DFT results

formula, symmetry, system, experimental value, functional, result
Nb2Co2In, #127, -, -, r²SCAN, ρ 8.99 g cm⁻³; E_coh 5.04 eV per atom; density of states at the Fermi level 0.40 per eV per atom
NaSbO2, #15, -, -, r²SCAN, compression modulus 37 GPa
PbPdPtO6, #146, -, -, r2SCAN+rVV10, calculated min. direct gap 1.64 eV
U3B16, #38, -, -, GGA-PBE, net magnetic moment μ 0.2 μB per atom
CoP2O7, #4, element: Li, -, r2SCAN+U, mean binding energy of lithium in the interstices 5.65 eV per atom; average lithium insertion voltage 5.65 V; volume expansion upon Li insertion 10.4 %; energy above competing phases after full Li insertion 6 meV/atom; average Li insertion potential 5.65 V
Cr2NbVO8, #44, -, -, r2SCAN+U, net magnetic moment μ 0.5 μB per atom
Gd2CSe, #166, -, -, GGA-PBE, enthalpy of formation -1.1 eV per atom
Fe2Cr3S6, #148, -, -, GGA-PBE, net magnetic moment μ 0.2 μB per atom
sinoite (Si2ON2), -, -, "shear modulus 92 GPa (ceramic, hot-pressed), Young's modulus 220 GPa (ceramic, hot-pressed)", r²SCAN, G-modulus 102 GPa; Young's modulus of elasticity 244 GPa
Ag2BaTe2, #62, -, -, GGA-PBE, net magnetic moment μ 0.0 μB per atom
calomel (HgCl), -, -, -, r²SCAN, r2SCAN high-frequency relative permittivity 4.88
Y2NCl3, C2/m, -, -, GGA-PBE, ρ 3.28 g cm⁻³; decomposition energy ΔEd (compound minus competing phases) -29 meV/atom; E_coh 5.16 eV per atom
HfCCl, #12, -, -, r2SCAN+rVV10, net magnetic moment μ 0.0 μB per atom
LiHfIrSn, F-43m, -, -, r²SCAN, decomposition energy ΔEd (compound minus competing phases) -90 meV/atom
MnNbSbO6, #102, -, -, r2SCAN+U, lower of the donor d fraction at the top of the valence band and the acceptor d fraction at the bottom of the conduction band 54 %
theta-Al2O3, -, -, volume 9.37 Å³/atom (diffraction), r²SCAN, atomic volume 9 A^3/atom
BeCrF5, #5, -, -, r2SCAN+U, enthalpy of formation -3.2 eV per atom
CaMoN2, #160, -, -, r²SCAN, ρ 6.01 g cm⁻³; decomposition energy ΔEd (compound minus competing phases) 67 meV/atom; E_coh 5.34 eV per atom
ThRh2B2C, #139, -, -, r²SCAN, compression modulus 230 GPa
TaI5, #194, -, TaI5 (phase not stated): formation enthalpy -0.576 eV/atom (298 K), optB86b-vdW, enthalpy of formation -0.3 eV per atom
Cs2CuHg2O4, #10, -, -, r2SCAN+rVV10, enthalpy of formation -0.9 eV per atom
YIrGa, Pnma, -, -, r²SCAN, ρ 10.25 g cm⁻³; E_coh 5.64 eV per atom; density of states at the Fermi level 0.54 per eV per atom
BaAlO(BO3), #62, -, -, r²SCAN, atomic volume 12 A^3/atom
Mg(N3)2, #141, -, -, r²SCAN, enthalpy of formation 0.1 eV per atom
CaReF6, Fm-3m, -, -, r²SCAN, atomic volume 19 A^3/atom
SrF2, #62, -, -, r2SCAN+rVV10, net magnetic moment μ 0.0 μB per atom
LiNiN, P-6m2, -, -, r²SCAN, E_coh 3.75 eV per atom
CuBe3GaTe5, #1, -, -, r²SCAN, enthalpy of formation -0.4 eV per atom
KTaSe3, #4, -, -, r²SCAN, enthalpy of formation -1.1 eV per atom
Ca3Ru6B5, #187, -, -, r²SCAN, net magnetic moment μ 0.0 μB per atom
ZnSiAsP, #24, -, -, r2SCAN+rVV10, net magnetic moment μ 0.0 μB per atom
Li2CaSiO4, #121, -, -, r²SCAN, compression modulus 103 GPa